1. BaCu4Ge2 (space group R-3m): r2SCAN meta-GGA modulus of elasticity in shear 31 GPa, elastic modulus (E) 83 GPa
2. Co7PtSi16 (space group Fm-3m): r2SCAN meta-GGA modulus of elasticity in shear 75 GPa, elastic modulus (E) 199 GPa
3. ordered Cd0.75Zn0.25S (space group P-43m): r2SCAN+rVV10 modulus of elasticity in shear 19 GPa, elastic modulus (E) 53 GPa
4. Nd3Fe3Sc2O12 (space group Ia-3d): r2SCAN+U modulus of elasticity in shear 72 GPa, elastic modulus (E) 187 GPa
5. ZnP (space group Pbca): r2SCAN+rVV10 modulus of elasticity in shear 56 GPa, elastic modulus (E) 139 GPa
6. TiSn2O6 (space group Cmmm): r2SCAN meta-GGA modulus of elasticity in shear 104 GPa, elastic modulus (E) 269 GPa
7. lepidocrocite (FeO2H) (space group Cmcm): r2SCAN+U modulus of elasticity in shear 72 GPa, elastic modulus (E) 189 GPa
8. Ta4W5 (space group I4/mmm): r2SCAN meta-GGA modulus of elasticity in shear 92 GPa, elastic modulus (E) 247 GPa
9. BaGe2P2 (space group P42mc): r2SCAN meta-GGA modulus of elasticity in shear 35 GPa, elastic modulus (E) 86 GPa
10. Ba2Rh2Pb (space group C2/c): r2SCAN meta-GGA modulus of elasticity in shear 20 GPa, elastic modulus (E) 53 GPa
11. Sb8Se3 (space group R-3m): r2SCAN+D4 modulus of elasticity in shear 22 GPa, elastic modulus (E) 55 GPa
12. Y4TiN4 (space group R-3m): r2SCAN meta-GGA modulus of elasticity in shear 55 GPa, elastic modulus (E) 144 GPa
13. VGe (space group P213): r2SCAN meta-GGA modulus of elasticity in shear 77 GPa, elastic modulus (E) 201 GPa
14. TaPd2Cu (space group Pmmn): r2SCAN meta-GGA modulus of elasticity in shear 74 GPa, elastic modulus (E) 198 GPa
15. zirconium triselenide (ZrSe3) (space group P21/m): r2SCAN+rVV10 modulus of elasticity in shear 23 GPa, elastic modulus (E) 56 GPa
16. MnCo5Ga4 (space group R-3m): r2SCAN meta-GGA modulus of elasticity in shear 71 GPa, elastic modulus (E) 189 GPa
17. WC-type MoN (space group P-6m2): r2SCAN meta-GGA modulus of elasticity in shear 180 GPa, elastic modulus (E) 465 GPa [lab value: MoN (P63mc): shear modulus = 190 GPa (ultrasonic sound velocities)]
18. Nb4SnC3 (space group P63/mmc): DFT (PBEsol) modulus of elasticity in shear 117 GPa, elastic modulus (E) 300 GPa
19. Lu3PtAl3Ge2 (space group P-62m): r2SCAN meta-GGA modulus of elasticity in shear 66 GPa, elastic modulus (E) 165 GPa
20. HgSbAs (space group P3m1): r2SCAN+rVV10 modulus of elasticity in shear 16 GPa, elastic modulus (E) 41 GPa
21. Rb3AlO3 (space group C2/m): r2SCAN meta-GGA modulus of elasticity in shear 14 GPa, elastic modulus (E) 37 GPa
22. Sc17RuMo3O36 (space group P1): r2SCAN meta-GGA modulus of elasticity in shear 77 GPa, elastic modulus (E) 201 GPa
23. Hf5Ge3 (space group P63/mcm): r2SCAN+rVV10 modulus of elasticity in shear 85 GPa, elastic modulus (E) 214 GPa
24. TmTi2Pd9 (space group P4/mmm): r2SCAN meta-GGA modulus of elasticity in shear 85 GPa, elastic modulus (E) 220 GPa
25. Li3Rh2Bi2 (space group R3m): r2SCAN meta-GGA modulus of elasticity in shear 20 GPa, elastic modulus (E) 55 GPa
26. Pd6CuGa2 (space group P42/mnm): r2SCAN meta-GGA modulus of elasticity in shear 44 GPa, elastic modulus (E) 121 GPa
27. Hf3Ni4As4 (space group Pm): r2SCAN+rVV10 modulus of elasticity in shear 73 GPa, elastic modulus (E) 189 GPa
28. Mg2Ga2Se5 (space group P-3m1): r2SCAN meta-GGA modulus of elasticity in shear 18 GPa, elastic modulus (E) 44 GPa
29. Ti4P3 (space group I-43d): r2SCAN meta-GGA modulus of elasticity in shear 83 GPa, elastic modulus (E) 213 GPa
30. MgAl2O4 (space group P21/c): r2SCAN meta-GGA modulus of elasticity in shear 44 GPa, elastic modulus (E) 117 GPa [lab value: MgAl2O4 (spinel, Fd-3m): shear modulus = 104 GPa (ceramic, hot-pressed, theoretically dense), Young's modulus = 275 GPa (ceramic, 298 K, grain size 50-200 um)]
31. HfMoAl (space group Cmcm): r2SCAN meta-GGA modulus of elasticity in shear 67 GPa, elastic modulus (E) 176 GPa
32. corundum-type indium sulfide: r2SCAN meta-GGA modulus of elasticity in shear 28 GPa, elastic modulus (E) 75 GPa